[PBEsol+DMFT at 600 K, paramagnetic] cubic CaMn7O12: largest single-axis instantaneous local moment from dynamical mean-field theory = 4.03 Bohr magnetons, largest PM-state long-lived site magnetic moment along one axis calculated with DMFT = 4.0 Bohr magnetons, gap in the paramagnetic DMFT spectral function = 0.0 eV
[PBEsol+DMFT at 600 K, paramagnetic] CsFeO2 (Fd-3m, #227): largest single-axis instantaneous local moment from dynamical mean-field theory = 4.61 Bohr magnetons, largest PM-state long-lived site magnetic moment along one axis calculated with DMFT = 4.6 Bohr magnetons, Eg (DMFT, paramagnetic) = 3.2 eV
[PBEsol+DMFT at 600 K, paramagnetic] CaNiPt3O8 (R-3m): largest single-axis instantaneous local moment from dynamical mean-field theory = 1.92 Bohr magnetons, largest PM-state long-lived site magnetic moment along one axis calculated with DMFT = 1.9 Bohr magnetons, Eg (DMFT, paramagnetic) = 2.3 eV
[PBEsol+DMFT at 600 K, paramagnetic] Rb3Mn2Br7 (I4/mmm, #139): largest single-axis instantaneous local moment from dynamical mean-field theory = 4.87 Bohr magnetons, largest PM-state long-lived site magnetic moment along one axis calculated with DMFT = 4.9 Bohr magnetons, Eg (DMFT, paramagnetic) = 3.5 eV
[PBEsol+DMFT at 600 K, paramagnetic] NiNb2O6 (P42/mnm): largest single-axis instantaneous local moment from dynamical mean-field theory = 1.89 Bohr magnetons, largest PM-state long-lived site magnetic moment along one axis calculated with DMFT = 1.8 Bohr magnetons, Eg (DMFT, paramagnetic) = 2.8 eV; vs lab value: NiNb2O6 (columbite-type orthorhombic, Pbcn): band gap 2.2 eV
[PBEsol+DMFT at 600 K, paramagnetic] Ca2FeO3Cl (P4/nmm): largest single-axis instantaneous local moment from dynamical mean-field theory = 4.66 Bohr magnetons, largest PM-state long-lived site magnetic moment along one axis calculated with DMFT = 4.6 Bohr magnetons, Eg (DMFT, paramagnetic) = 2.4 eV; vs lab value: band gap 2.19 eV (ellipsometry)
[PBEsol+DMFT at 600 K, paramagnetic] brownmillerite Sr2MnGaO5: largest single-axis instantaneous local moment from dynamical mean-field theory = 3.97 Bohr magnetons, largest PM-state long-lived site magnetic moment along one axis calculated with DMFT = 3.9 Bohr magnetons, Eg (DMFT, paramagnetic) = 1.3 eV
[PBEsol+DMFT at 600 K, paramagnetic] LiMnTiO4 (C2/c): largest single-axis instantaneous local moment from dynamical mean-field theory = 3.96 Bohr magnetons, largest PM-state long-lived site magnetic moment along one axis calculated with DMFT = 3.9 Bohr magnetons, Eg (DMFT, paramagnetic) = 1.3 eV
[PBEsol+DMFT at 600 K, paramagnetic] double perovskite strontium nickel molybdate (I4/m, #87): largest single-axis instantaneous local moment from dynamical mean-field theory = 1.89 Bohr magnetons, largest PM-state long-lived site magnetic moment along one axis calculated with DMFT = 1.8 Bohr magnetons, Eg (DMFT, paramagnetic) = 2.0 eV; vs lab value: Sr2NiMoO6 (I4/m): band gap 2.1 eV (nanostructure, optical absorption)
[PBEsol+DMFT at 600 K, paramagnetic] Pb2CoTeO6 (R-3, #148): largest single-axis instantaneous local moment from dynamical mean-field theory = 2.88 Bohr magnetons, largest PM-state long-lived site magnetic moment along one axis calculated with DMFT = 2.8 Bohr magnetons, Eg (DMFT, paramagnetic) = 2.3 eV
[PBEsol+DMFT at 600 K, paramagnetic] Sr2MnGe2O7 melilite: largest single-axis instantaneous local moment from dynamical mean-field theory = 4.85 Bohr magnetons, largest PM-state long-lived site magnetic moment along one axis calculated with DMFT = 4.8 Bohr magnetons, Eg (DMFT, paramagnetic) = 3.5 eV; vs lab value: band gap 3.5 eV (powder, diffuse reflectance)
[PBEsol+DMFT at 600 K, paramagnetic] CoCO3 (R-3c): largest single-axis instantaneous local moment from dynamical mean-field theory = 2.90 Bohr magnetons, largest PM-state long-lived site magnetic moment along one axis calculated with DMFT = 2.9 Bohr magnetons, Eg (DMFT, paramagnetic) = 4.7 eV